DFT results

[r2SCAN+U shifted to the HSE06 gap] tetragonal CrCs2IF6 (I4/mmm): onset of direct absorption at 1 per μm = 3.43 eV, computed onset above band gap = 0.42 eV, onset of direct absorption at 10 per μm = 6.08 eV, direct absorption at 589 nm = 0.00 per μm, efficiency of an ideal solar cell 0.5 μm thick by direct absorption = 0.8 %
[r2SCAN shifted to the HSE06 gap] orthorhombic InCuS2 (Pnma): refractive index at 589 nm (along a) = 3.41, refractive index at 589 nm (along b) = 3.48, refractive index at 589 nm (along c) = 4.03; vs measured: InCuS2 (I-42d): refractive index 2.5225 (at 10000 nm, along c); InCuS2 (I-42d): refractive index 2.532 (in the basal plane, prism minimum deviation)
[r2SCAN] tetragonal In8CoCa2 (P4/mmm): states at the Fermi level = 0.38 per eV per atom
[r2SCAN+U+rVV10] monoclinic MnNa2I5 (Cm): volume = 37.4 Å³/atom
[r2SCAN] cubic Ir2Sr2O7 (Fd-3m): volume = 12.9 Å³/atom
[r2SCAN+rVV10] Eu2PBr (R-3m): interband ε2 (0.5 eV) = 14, interband ε2 (0.75 eV) = 12, interband ε2 (1 eV) = 6.9, interband ε2 (1.25 eV) = 3.7, interband ε2 (1.5 eV) = 2.6, interband ε2 (2 eV) = 2.9
[r2SCAN+rVV10] hexagonal Nb3In2Se4S2 (P-6m2): colour CIELAB (L*) = 71, colour CIELAB (a*) = -4, colour CIELAB (b*) = -3, colour CIELAB (C*) = 5
[r2SCAN] cubic Zn4CoY (F-43m): energy of formation = -0.18 eV/atom